First-principles data

Task: estimate the DFT (PBEsol) result for InBiSi2O7 [C2, No. 5].
Answer: calculated band-gap energy 3.31 eV

Q: What does r²SCAN+D3(BJ) give for Ti4S2Se5Te [P3m1]?
A: The mean density of states in a window of roughly ±0.4 eV centred on EF is 0.336 states/eV per atom.

Task: estimate the rVV10 result for C5H6N4S [P21].
Answer: calculated band-gap energy 1.22 eV

In experiments on C30H12O4 (P-1), the optical gap is 2.2 eV (film, UV-vis absorption onset).
Task: estimate the non-SCC DFTB+LJ (tight binding) result for C30H12O4 [P-1] (at 8 GPa).
Answer: calculated minimum direct band gap 1.805 eV

Task: estimate the SevenNet-0 (machine-learned potential) result for TaAs2BiO10 [Fmm2, No. 42] (at a pressure of 8 GPa).
Answer: mean atomic volume 11.8 Å³ per atom

Q: What does HSE06+D3 give for carbon diselenide [P4_2/mnm, No. 136]?
A: The calculated band-gap energy is 3.26 eV.

Task: estimate the AM05 result for CuFe5Se8 [F-43m, No. 216] (remark: doubtful: it includes the strain energy of another functional's geometry).
Answer: formation energy per atom -0.25 eV per atom

Task: estimate the rev-vdW-DF2 result for PbSnSe2 [Amm2, No. 38] (+2% uniaxial strain parallel to [010]).
Answer: ΔE vs. the undeformed cell 1.757 meV atom⁻¹ and axial stress under uniaxial loading (tensile positive) 1.104 GPa

Task: estimate the DFT-LDA result for TiZr2SSe5 [P3m1, No. 156] (at the lattice parameters of TiPt2SSe5).
Answer: mean density of states in a window of roughly ±0.2 eV centred on EF 0.229 states/eV per atom

Task: estimate the DFT (PBEsol) result for CrCo [P-6m2, No. 187].
Answer: mean atomic volume 10.6 Å³ per atom

Task: estimate the DFT-LDA result for RhGe [Pnma].
Answer: mean density of states in a window of roughly ±0.2 eV centred on EF 0.481 states/eV per atom

Q: What does r2SCAN meta-GGA give for Ta3Cd2 [I4/mmm]?
A: The density is 13.29 g/cm^3, the average nearest-neighbor distance is 2.853 Å, the unit cell dimension a is 3.391 Å, the lattice constant c is 16.69 Å and the mean Cd-site bond distance (CN = 14) is 3.178 Å.

Q: What does r2SCAN meta-GGA give for Mn3Co2 [C2/c, No. 15]?
A: The mean atomic volume is 10.1 Å³ per atom.

When unstrained BaZrO3 (Pm-3m) is measured, the electronic permittivity is 4.
Task: estimate the r2SCAN meta-GGA result for cubic barium zirconate [Pm-3m, No. 221] ((110) biaxial strain, ε = -2%).
Answer: wavenumber of the lowest-lying optical phonon at the Brillouin zone centre (negative if imaginary) 94.15 cm-1, mean electronic dielectric constant ε∞ 4.492 and directionally averaged long-wavelength refractive index 2.119

Task: estimate the HSE06 hybrid DFT result for Hg5ZnSTe5 [P3m1].
Answer: mean atomic volume 32.7 Å³ per atom

Q: What does PBEsol+SOC give for BiVH6 [R-3]?
A: The magnetic moment is 0.25 μB per atom.